LaTa3O9 (Pnma): calculated and measured properties

Volume. Calculations give 12.08 Å³/atom with PBEsol, 12.12 Å³/atom with r2SCANh, 12.2 Å³/atom with r2SCAN, 12.28 Å³/atom with MACE-MPA-0+D3(BJ) (machine-learned potential) and 12.16 Å³/atom with HSE06. In the lab it is 12.11 Å³/atom (diffraction).